Simulation summary

Compound & Symmetry & Functional & Volume [Å³ per atom] & measured \\
\hline
LiIr intermetallic & P-6m2, no. 187 & DFT (PBEsol) & 13.3 & volume = 13.36 Å³/atom (diffraction) \\
AlNbO4 & Cmmm & DFT (PBE) & 10.6 & - \\
B1 CdS & - & PET-OMat-S (machine-learned potential) & 20.9 & CdS (F-43m): volume = 24.81 Å³/atom (diffraction) \\
In2AlP3 & Imm2 & PET-OMAD-S (machine-learned potential) & 23.6 & - \\
ZrGeTe & P4/nmm, no. 129 & DFT (r2SCAN) & 21.9 & volume = 21.42 Å³/atom (diffraction) \\
yttrium protactinium oxide YPaO$_{4}$ & I4$_{1}$/amd, no. 141 & SevenNet-0 (machine-learned potential) & 13.1 & - \\
Sb2Se2Te & R3m & MACE-MPA-0+D3(BJ) (machine-learned potential) & 27.9 & volume = 28.79 Å³/atom (diffraction) \\
NiAs-type NiBi & P63/mmc & DFT (PBE) & 19.9 & - \\